First-principles data

r2SCAN run on intermetallic Nb₅Ti in C2/m, monoclinic finished: volume = 18 Å³ per atom
HSE06 run on SnSTe in F-43m finished: volume = 29 Å³ per atom
MS-B86bl run on anatase-type ZrO₂, (110) biaxial strain, ε = +1.2% finished: volume = 15 Å³ per atom [measured: unstrained ZrO2 (P21/c): volume = 11.70 Å³/atom (diffraction)]
MACE-MPA-0 (machine-learned potential) run on CoPSe in Pmn21 finished: volume = 15 Å³ per atom
PBEsol+D3(BJ) run on AlN (aluminum nitride), uniaxial strain ε = +0.5% along [0001] finished: volume = 10 Å³ per atom [measured: unstrained AlN (P63mc): volume = 10.43 Å³/atom (diffraction)]
r2SCAN run on intermetallic Ti₄Ga₃ in P6/mmm, hexagonal finished: volume = 16 Å³ per atom
rVV10 run on P2S3 in R-3m finished: volume = 19 Å³ per atom
vdW-DF3-opt2 run on Hg2Cd2S3Te in R3m finished: volume = 28 Å³ per atom
PBEsol run on Ba2 Bi2 O2 S1 Te2 in C2/m, monoclinic finished: volume = 27 Å³ per atom
PET-OMAD-S (machine-learned potential) run on As2 S5 Se1 Sn3 in P1, triclinic, (010) biaxial strain, ε = -1% finished: volume = 25 Å³ per atom
BLYP run on intermetallic BaZn in Pm3̄m, cubic (remark: doubtful: it relaxed to a cell whose proportions differ from the given one's by over 8%) finished: volume = 32 Å³ per atom
HSE06 run on intermetallic ZrAuZn₄ in P6/mmm, hexagonal finished: volume = 16 Å³ per atom
HISS+SOC run on intermetallic PdPtSn₄ in P4/mmm, tetragonal finished: volume = 22 Å³ per atom
MACE-MPA-0 (machine-learned potential) run on Li3 P1 Se4 in Pmn2₁, orthorhombic, at p = 6 GPa finished: volume = 20 Å³ per atom
rVV10 run on Br1 Sc1 Te1 in C2/m, monoclinic finished: volume = 35 Å³ per atom
HISS+SOC run on Ge2 Mg2 P3 Sb1 in C2, monoclinic finished: volume = 24 Å³ per atom